Simulation summary

## GaHgInTe₄ (#19)
HSE results
calculated band gap: 1.23 eV

## BeAsP (Pna21)
HSE results
calculated band gap: 2.01 eV

## cadmium diphosphide (#98)
HSE results
calculated band gap: 1.39 eV
lab value: CdP2 (P43212): band gap 2.02 eV (single crystal, 293 K)

## LaO₆Ta₃ (#182)
HSE results
calculated band gap: 2.12 eV

## La3Ga3Cr2O12 (Ia-3d)
HSE results
calculated band gap: 4.44 eV

## ThSiO4 (P21/c)
HSE results
calculated band gap: 6.92 eV

## CuMg2AlTe4 (I-4)
r2SCAN+rVV10 results
calculated band gap: 2.07 eV

## (PH₄)Cl·3HF (#146)
evGW0 results
calculated band gap: 9.70 eV

## Sr2HgSn (Fm-3m)
HSE results
calculated band gap: 0.49 eV

## P₂Re₂Si (#116)
r²SCAN results
calculated band gap: 0.58 eV

## HfO₅Sc₂ (#12)
HSE results
calculated band gap: 5.37 eV

## HgO₂Sr (#166)
an optimally tuned hybrid with spin-orbit coupling results
calculated band gap: 4.81 eV

## AsBe₂P₃Si₂ (#5)
r2SCANh results
calculated band gap: 1.75 eV

## BaCoN (Pnma)
HSE results
calculated band gap: 0.90 eV

## BaBeSe₄Si (#40)
r²SCAN results
calculated band gap: 2.51 eV

## CsLaO₄Si (#19)
r²SCAN results
calculated band gap: 5.04 eV

## germanium monoselenide (#36)
HSE results
calculated band gap: 1.35 eV
lab value: GeSe (Pnma): band gap 1.13 eV (single crystal, room-temperature absorption)

## GeO₃Sn (#148)
HSE results
calculated band gap: 2.81 eV

## O₅PdSr₂Ti (#63)
r²SCAN results
calculated band gap: 1.22 eV

## thorium(IV) sulfide (#194)
r2SCAN+D4 results
calculated band gap: 1.23 eV

## hexagonal molybdenum ditelluride
vdW-DF-cx results
calculated band gap: 0.66 eV
lab value: band gap 1.0 eV (single crystal, resistivity versus temperature)

## Pb3CdTe4 (Pm-3m)
HSE results
calculated band gap: 0.00 eV

## Ga5Al3O12 (Cm)
HSE results
calculated band gap: 4.86 eV

## Cl₄ORu (#79)
HSE06+D3 results
calculated band gap: 2.22 eV